Computed values

## Ga3AlAs4 (R3m)
HSE results
theoretical minimum direct band gap: 1.590 eV
observed: Ga0.75Al0.25As (alloy, F-43m): band gap 1.81 eV (film, 300 K, direct, reflectivity)

## Ba1 F6 Te1 (Fdd2)
GLLB-SC results
theoretical minimum direct band gap: 8.267 eV

## Al1 H3 Se3 (P212121)
HSE06@PBE results
theoretical minimum direct band gap: 2.501 eV

## Bi1 Sb1 Se2 Te1 (R3m), -1% uniaxial strain along [1-100]
HSE06@PBE results
remark: doubtful: the gap is so narrow that the bands may be crossed or inverted
theoretical minimum direct band gap: 0.057 eV
observed: unstrained Bi1 Sb1 Se2 Te1 (tetradymite solid solution, R-3m): band gap 0.3 eV (77 K, scanning tunneling spectroscopy)